Simulation summary

According to Stillinger-Weber (force field), CdZn3Se2Te2 (Pm) (under an applied pressure of 1.5 GPa) has a volume of 26.1 Å³/atom.
According to PBEsol, TaSi2 (I4/mmm) has a density of 9.125 g/cm³, a mean distance to the nearest neighbour of 2.665 Å, a lattice constant a of 3.253 Å, a lattice constant c of 8.154 Å and a mean distance from the Ta site to its 10 nearest neighbours of 2.684 Å. In experiments on TaSi2 (P6222), the density is 9.1 g/cm³ (ceramic, 298 K).
At the PBE+D3(BJ) level, 2H-SnS2 (P-3m1) shows a static dielectric constant of 15.8. When it is measured, the static permittivity is 6.2 (along c, infrared reflectivity).
According to optB86b-vdW, BAlPSb (P3m1) has an electron effective mass of 0.27 m_e.
At the PET-OMat-S (machine-learned potential) level, In2AsP (P3m1) (+2% biaxial strain parallel to (0001)) shows a volume of 28.9 Å³/atom.
At the r2SCAN level, Li2CoTiO4 (P-1) shows a magnetic moment of 0.38 μB/atom.
According to PBE, NbOTe (Pmn21) (under an applied pressure of 10 GPa) has a density of states within about 0.2 eV of the Fermi level of 0.571 states/eV per atom.
According to PW91, InGaAl3N5 (R3m) has a calculated smallest direct gap of 1.321 eV.
At the MACE-MPA-0 (machine-learned potential) level, TaWCSi (C2/m) (-1.2% biaxial strain parallel to (001)) shows a volume of 12.8 Å³/atom.
At the GFN1-xTB (tight binding) level, HfTi3C2N2 (Pmm2) (-3% strain applied along the [010] axis) shows a volume of 9.8 Å³/atom.
At the PBEsol level, BiAlSb2 (P-4m2) (remark: doubtful: the cell is unstable against strain in DFT) shows an elastic constant C11 of 51.43 GPa, an elastic constant C12 of 28.39 GPa, an elastic constant C13 of 38.68 GPa, an elastic constant C33 of 64.97 GPa and an elastic constant C44 of -20.91 GPa.
At the revTPSS level, TiSiO4 (Cmmm) (constrained to the GeSiO4 lattice) shows a calculated band gap of 1.25 eV.
At the PBEsol level, MoSTe (F-43m) shows a volume of 21.7 Å³/atom.
According to PW91, Cd2Hg2STe3 (Pm) (remark: doubtful) has a shear modulus (Hill average) of 12.15 GPa, a Young's modulus (Hill average) of 33.09 GPa, a Poisson's ratio (Hill average) of 0.362, a longitudinal speed of sound in a polycrystal of 2.964 km/s, a transverse speed of sound in a polycrystal of 1.380 km/s and an elastic Debye temperature of 143.0 K.
At the r2SCAN+rVV10 level, RbNbO3 (Pm-3m) shows a Poisson's ratio (Hill average) of 0.228, a longitudinal speed of sound in a polycrystal of 8.027 km/s, a transverse speed of sound in a polycrystal of 4.767 km/s and an elastic Debye temperature of 666.6 K.
At the PBE+D3 level, InGaSe2 (R3m) shows a volume of 27.3 Å³/atom.
According to PBE, NiMn (R-3m) (remark: doubtful) has a density of states within about 0.2 eV of the Fermi level of 1.733 states/eV per atom and a mean Fermi velocity of 2.661 10⁵ m/s.
According to PET-OMat-S (machine-learned potential), SrAgOF (P4/nmm) (at 2 GPa) (remark: without LO-TO splitting) has a highest zone-center phonon of 373 cm-1.
According to PET-OMAD-S (machine-learned potential), CuAl (P-6m2) (-2.25% [0001] uniaxial strain, lateral dimensions fixed) (remark: without LO-TO splitting) has a highest zone-center phonon of 329 cm-1.
At the PBEsol+D3 level, Zn2HgSeTe2 (I-4m2) (remark: without LO-TO splitting) shows a highest zone-center phonon of 213 cm-1.
At the PET-OMat-S (machine-learned potential) level, Li2TaAsO6 (R3) shows a volume of 9.8 Å³/atom.
According to SCAN, In2AlSb3 (P-3m1) (remark: doubtful: it includes the strain energy of another functional's geometry) has a formation energy of -0.01 eV/atom.
According to PBE0@PBE, tetragonal BaO2 (I4/mmm) (sheared by +3.6% between the [001] and [100] axes) has a calculated smallest direct gap of 4.742 eV.
According to r2SCAN, rutile TiO2 (P42/mnm) (+1.5% biaxial strain parallel to (100)) has an energy relative to the unstrained cell of 5.066 meV/atom and a mean in-plane stress, positive in tension of 5.234 GPa.
According to HSE06, SrPbTi2O6 (Imm2) (-1.5% strain applied along the [001] axis) (remark: doubtful: the step to a band edge, which was taken from another method's bands, may not hold here) has a calculated band gap of 3.55 eV. When Pb0.5Sr0.5TiO3 (alloy) is measured, the optical gap is 3.55 eV (film).
According to HSE06, zinc-blende SiGe (F-43m) has a calculated smallest direct gap of 2.158 eV.
According to PET-OMat-S (machine-learned potential), RuCoAl2 (Fm-3m) (-0.8% uniaxial strain along [111]) has a lowest optical phonon at the zone centre (negative if imaginary) of 209.7 cm⁻¹.
According to PBE, AuCu3-type LaTl3 has a density of 10.60 g/cm³, a mean distance to the nearest neighbour of 3.466 Å, a lattice constant a of 4.902 Å and a mean distance from the Tl site to its 12 nearest neighbours of 3.466 Å. Experimentally, LaTl3 (Pm-3m) has a = 4.799 Å (experimental value quoted from Havinga et al. 1970).
At the LDA level, HfTi4Se10 (P-3m1) (+1.5% strain applied along the [1-100] axis) shows a density of states within about 0.4 eV of the Fermi level of 0.310 states/eV per atom.
At the PBE level, Pb3Si3P8 (P-6) shows a density of states within about 0.4 eV of the Fermi level of 0.393 states/eV per atom.
According to PBE, PtNiGeSi (P21/m) (sheared by +6.75% between the [001] and [010] axes) has a mean distance to the nearest neighbour of 2.383 Å, a shortest distance from Ni to its first shell of neighbours of 2.356 Å and a longest distance from Ni to its first shell of neighbours of 2.775 Å.
According to TPSS, NbWO4 (Cmmm) (-2.4% biaxial strain parallel to (100)) has a density of states within about 0.2 eV of the Fermi level of 0.438 states/eV per atom.